ordered Mg0.4Hg0.6S0.2Te0.8 [R3m, #160] | HSE06 | calculated smallest direct gap 0.338 eV
chalcopyrite AgAlS2 [I-42d], +2% uniaxial strain along [001], other dimensions held | DD-PBE0 | calculated band gap 3.34 eV; vs experiment: unstrained AgAlS2 (chalcopyrite, I-42d): band gap = 3.13 eV
potassium cadmium indium selenide (KCd2InSe4) [I-42m, #121] | HSE06 (remark: doubtful: it relaxed to a cell whose proportions differ from the given one's by over 8%; without LO-TO splitting) | top optical phonon 214 cm-1
intermetallic Y2Ni2Sn [Immm, #71] | r2SCAN+rVV10 | density of states within about 0.2 eV of the Fermi level 0.664 states/eV per atom
α-N [Pa-3, #205] | r2SCAN+D3(BJ) (remark: doubtful: the result may have an error that comes from the set-up or the analysis) | lowest optical phonon at the zone centre (negative if imaginary) -27.29 cm⁻¹
Ti4InGeC2 [P-6m2, #187] | PET-MAD-S 1.6 (machine-learned potential) | volume 14.2 Å³/atom
A15 Mo3Ge [Pm-3n, #223] | TM | energy of formation -0.25 eV/atom; vs experiment: formation enthalpy = -21 kJ/mol
Mg2TeS [Cm] | HSE06 | energy of formation -1.26 eV/atom
intermetallic WMoIrCu [Pmmm, #47] | HSE12 (remark: without LO-TO splitting) | top optical phonon 244 cm-1
rutile HfO2, (001) in-plane biaxial strain of +2% | TM | volume 12.8 Å³/atom; vs experiment: unstrained HfO2 (P21/c): volume = 11.53 Å³/atom (diffraction)
intermetallic Hf8In [I4/mmm, #139] | GGA-PBEsol | elastic Debye temperature 241.4 K
intermetallic Sr4PtPd [C2/m, #12] | optB88-vdW | density of states within about 0.2 eV of the Fermi level 0.334 states/eV per atom
ordered Mg0.2Hg0.8S0.2Te0.8 [I-4m2, #119] | HISS+SOC | volume 32.1 Å³/atom
cubic BaNbO3 | WC | volume 13.6 Å³/atom; vs experiment: volume = 13.18 Å³/atom (diffraction)
strontium cadmium germanide (SrCd2Ge2) [I4/mmm, #139] | GGA-PBEsol | volume 23.2 Å³/atom; vs experiment: volume = 24.18 Å³/atom (diffraction)
Na3H2At [I4/mmm, #139], (001) in-plane biaxial strain of +2% | HSE06+BSE | binding energy of the lowest direct exciton 0.634 eV | energy of the lowest bright exciton 3.738 eV | refractive index at 589 nm with excitons 2.255
Ti3SO5 [P31m, #157] | r2SCAN+D3(BJ)-ATM | energy of formation -2.89 eV/atom
intermetallic Ti2AgAl3 [Cmmm, #65], (010) in-plane biaxial strain of -1.5% | HSE06 | volume 15.8 Å³/atom
Cs2SeCl4Br2 [I4/mmm, #139], (001) in-plane biaxial strain of +3% | PET-OMat-S (machine-learned potential) | volume 36.5 Å³/atom
intermetallic Ca2PdAu [Fm-3m, #225], (110) in-plane biaxial strain of +1% | GGA-PBEsol | lowest optical phonon at the zone centre (negative if imaginary) 49.59 cm⁻¹
barium palladium hydride (BaPdH2) [R-3m, #166] | PET-OMat-S (machine-learned potential) | shear modulus (Hill average) 9.01 GPa | Young's modulus (Hill average) 24.43 GPa | elastic constant C11 51.86 GPa | elastic constant C12 26.62 GPa | elastic constant C13 18.37 GPa | elastic constant C33 33.29 GPa
cadmium hafnium oxide (Cd2HfO4) [C2/m, #12], (001) in-plane biaxial strain of +1.5% | GGA-PBEsol (remark: without LO-TO splitting) | top optical phonon 663 cm-1
SnGe4O9 [C2] | AM05 (remark: doubtful: it includes the strain energy of another functional's geometry) | energy of formation -1.44 eV/atom
MgSe [I-4m2] | GGA-PBEsol | highest zone-centre vibration of the computed cell 300.7 cm⁻¹